Q: What does r2SCAN give for Ta3GaN [Cmcm]?
A: The volume per atom is 14.2 Å3/atom.

Q: What does r2SCAN give for HfCoGa₂ [I4mm]?
A: The volume per atom is 14.8 Å3/atom.
As measured, it has a volume of 15.17 Å³/atom (diffraction).

Q: What does HSE06 give for SrMg₂N₂ [P3̄m1]?
A: The volume per atom is 14.2 Å3/atom.

Task: estimate the HSE06 result for CuGeAsSe [Pmn2₁].
Answer: volume per atom 22.0 Å3/atom

Task: estimate the HSEsol result for Al2SnO4 [Ama2].
Answer: volume per atom 13.7 Å3/atom

Q: What does r2SCAN give for HoPt₇Sb₂ [I4/mmm]?
A: The volume per atom is 18.4 Å3/atom.

Task: estimate the r2SCAN result for Tb₂Mg₃Co₂ [Cmmm].
Answer: volume per atom 22.2 Å3/atom

Q: What does HSE06 give for Cd₂BeTe₃ [Cmc2₁]?
A: The volume per atom is 30.3 Å3/atom.

Q: What does r2SCAN+rVV10 give for Na₂Ba₃ [I4/mmm]?
A: The volume per atom is 54.9 Å3/atom.

Q: What does HSEsol give for Ga₄SnSe₈ [R3m]?
A: The volume per atom is 22.9 Å3/atom.

Task: estimate the r2SCAN result for Fe₃AlSi₂ [P3̄m1].
Answer: volume per atom 10.5 Å3/atom

Q: What does HSE06 give for Zn₂SiS₄ [I4̄]?
A: The volume per atom is 20.4 Å3/atom.

Q: What does r2SCAN+rVV10 give for TlSe-type InGaTe2 [I4/mcm]?
A: The volume per atom is 29.8 Å3/atom.

Q: What does r2SCAN give for CaFe2As2 [I4/mmm]?
A: The volume per atom is 18.6 Å3/atom.

Task: estimate the r2SCAN result for Ca₂Nb₂O₇ [P3̄1m].
Answer: volume per atom 19.4 Å3/atom
Experiment gives Ca2Nb2O7 (Pna21) a volume of 12.72 Å³/atom (diffraction).

Q: What does HSE06+D3 give for PbSnS₃ [Pnma]?
A: The volume per atom is 22.2 Å3/atom.

Q: What does r2SCAN give for V₆AlSn [P4/mmm]?
A: The volume per atom is 14.9 Å3/atom.

Task: estimate the r2SCAN result for Hf₆NiBi₂ [P6̄2m].
Answer: volume per atom 21.3 Å3/atom

Task: estimate the r2SCAN result for TiRuSbO6 [P312].
Answer: volume per atom 10.7 Å3/atom

Q: What does rev-vdW-DF2 give for AuSCl [P1̄]?
A: The volume per atom is 24.1 Å3/atom.

Q: What does r2SCAN give for Sr₂RuN₂ [I4/mmm]?
A: The volume per atom is 19.2 Å3/atom.

Q: What does r2SCAN+U give for MgMnF₆ [R3̄]?
A: The volume per atom is 11.7 Å3/atom.

Task: estimate the r2SCAN result for Ba₂OTe [P4/nmm].
Answer: volume per atom 32.4 Å3/atom
Measurements on Ba2OTe (P4/nmm) find a volume of 31.49 Å³/atom (200 K, diffraction).

Q: What does r2SCAN give for Hf₄BN₂ [C2/m]?
A: The volume per atom is 14.1 Å3/atom.